crystal & symmetry & case & theory & remark & result & lab value \\
\hline
(11-20)-oriented MoAlN2 surface & P3m1, no. 156 & t_film = 6.0 Å & r2SCAN+SOC & - & valence band maximum below the vacuum level 3.82 eV & - \\
(100)-oriented Ag2Al surface & C2/c, no. 15 & t_film = 14.2 Å & GGA-PBEsol & - & work function 4.32 eV & - \\
HgZnTe2 & P1, no. 1 & Cd-on-Zn substitution (CdZn) (site 1 of 3), 1 out of 6 & HSE & doubtful: it includes the strain energy of another functional's geometry & ΔE_sub 0.06 eV & - \\
Ba2SiSe5 & Cm, no. 8 & neutral Se vacancy (VSe) (site 3 of 4), supercell size: 32 atoms, reference: pure elements & GGA-PBEsol & - & E_form 0.20 eV & - \\
CsAlTe2 & I4/mcm, no. 140 & Si-on-Al substitution (SiAl), 1 out of 8 & HSE & - & calculated maximum bandgap in the neighbourhood of the Fermi energy 1.393 eV; calculated energy separation between the highest filled and lowest empty states 0.541 eV; net μ_spin per cell 1 μB; maximum local spin moment 0.136 μB & - \\
Ba2La2ZnW2O12 & R-3, no. 148 & - & HSEsol & - & calculated maximum bandgap in the neighbourhood of the Fermi energy 4.699 eV; calculated energy separation between the highest filled and lowest empty states 4.699 eV & band gap 3.75 eV (powder, diffuse reflectance) \\
(100)-oriented YMn2B2 surface & I4/mmm, no. 139 & t_film = 5.1 Å & GGA-PBEsol & - & calculated band gap 0.00 eV & - \\
(110)-oriented V3Ru2 surface & P4/mmm, no. 123 & t_film = 8.4 Å & MACE-MPA-0 (machine-learned potential) & - & specific surface energy 2.27 J/m² & - \\
NiAs-type titanium monosulphide & - & Zr-on-Ti substitution (ZrTi), 1 out of 18 & HSE & - & mean density of states in a window of roughly ±0.4 eV centred on E_F 0.373 states/eV per atom & - \\
(100)-oriented CsCaMnCl6 surface & C2, no. 5 & t_film = 10.4 Å & HSE & - & maximum local spin moment 3.860 μB & - \\
Hf4Zr3N8 & C2/m, no. 12 & neutral Zr vacancy (VZr) (site 1 of 2), supercell size: 30 atoms & r²SCAN & - & avg. 1NN radial relaxation around the defect (+ outward, − inward) 0.093 Å; max. displacement of host atoms 0.128 Å & - \\
Co3Pd2Ni3 & P3m1, no. 156 & Fe-on-Ni substitution (FeNi) (site 2 of 3), 16.7% Fe doping & WC & - & mean density of states in a window of roughly ±0.4 eV centred on E_F 1.169 states/eV per atom; spin polarization near E_F -63.72 %; net μ_spin per cell 17.54 μB; maximum local spin moment 2.576 μB & - \\
(10-11)-oriented Au6Zn8Ga surface & R-3, no. 148 & t_film = 11.9 Å & PET-OMAD-S (machine-learned potential) & doubtful: the cells may differ in a second way, such as a distortion that only some of them made, so their differences needn't come from the stated change & specific surface energy 0.95 J/m² & - \\
(010)-oriented HgIn2PbCl4 surface & C2/m, no. 12 & t_film = 10.8 Å & HSE & - & calculated direct gap E_g,dir 2.454 eV & - \\
MgRh2Zn3Si2 & P3m1, no. 156 & Ge-on-Si substitution (GeSi) (site 1 of 2), 1 out of 8 & r²SCAN & - & a-axis length 4.075 Å; lattice parameter c 8.348 Å; average distance from the dopant site to its 3 nearest neighbors 2.405 Å; relative variation of the volume per atom 0.608 % & - \\
(001)-oriented MgSnGe2O6 surface & C2/c, no. 15 & t_film = 10.7 Å & r2SCAN+rVV10 & - & valence band maximum below the vacuum level 6.23 eV & - \\
SrCa3Zr4O12 & Pm, no. 6 & - & rSCAN & - & median photon energy of the optical transitions 8.759 eV & - \\
(010)-oriented RbAgH2Br4 surface & I222, no. 23 & t_film = 4.0 Å & r²SCAN & - & specific surface energy 0.10 J/m² & - \\
Sc4H11F & Cm, no. 8 & neutral Sc vacancy (VSc) (next to 11 H), supercell size: 32 atoms, reference: pure elements & HSE & doubtful: it includes the strain energy of another functional's geometry & E_form 5.30 eV & - \\
Ag3Cu4 & R-3m, no. 166 & - & EAM (force field) & - & atomic volume 14.3 A^3/atom & - \\
GaAl2P3 & P3m1, no. 156 & Ge-on-Ga substitution (GeGa) (site 2 of 2), 1 out of 8 & DD-r2SCANH & - & calculated energy separation between the highest filled and lowest empty states 0.000 eV & - \\
Hf5Pd3 & P4/mmm & (110) surface, 11.4 Å film & MVS & - & mean density of states in a window of roughly ±0.2 eV centred on E_F 0.750 states/eV per atom & - \\
YAuIn & P-62m & (10-10) surface, 19.8 Å film & r²SCAN & - & specific surface energy 1.36 J/m² & - \\
HfRh3In2 & Cmmm, no. 65 & - & MACE-MPA-0 (machine-learned potential) & doubtful: it relaxed to a cell whose proportions differ from the given one's by over 8% & ΔH_f -0.67 eV atom⁻¹ & - \\
TiTa2W8 & C2/m, no. 12 & - & r²SCAN & - & atomic volume 16.2 A^3/atom & - \\
4H-germanium carbide & P6_3mc, no. 186 & - & r²SCAN & - & calculated band gap 2.43 eV & - \\
(110)-oriented MgZrPd2 surface & P4/mmm, no. 123 & t_film = 6.8 Å & GGA-PBEsol & - & work function 4.03 eV & - \\
(100)-oriented Ta3As surface & I-4, no. 82 & t_film = 12.9 Å & PET-MAD-S 1.6 (machine-learned potential) & - & specific surface energy 2.49 J/m² & - \\
(110)-oriented Ta2WMn surface & Fm-3m, no. 225 & t_film = 8.8 Å & HISS & doubtful: it includes the strain energy of another functional's geometry & specific surface energy 2.09 J/m² & - \\
In2GaAlP2As2 & C2, no. 5 & - & HSE & - & mass density 4.641 g/cm³; avg. NN distance r_NN 2.446 Å; a-axis length 8.180 Å; length of lattice vector b 11.51 Å; lattice parameter c 5.783 Å; conventional unit-cell parameter β 135.0 ° & - \\
Cr3Si-type triniobium aluminide & - & Zn-on-Nb substitution (ZnNb), 1 out of 24 & GGA-PBEsol & - & ΔE_sub 0.00 eV & - \\
La3Pd4Zn4 & C2/m, no. 12 & Pt-on-Pd substitution (PtPd) (next to 3 La and 6 Zn), 1 out of 12 & HSE & - & mean density of states in a window of roughly ±0.4 eV centred on E_F 0.448 states/eV per atom & - \\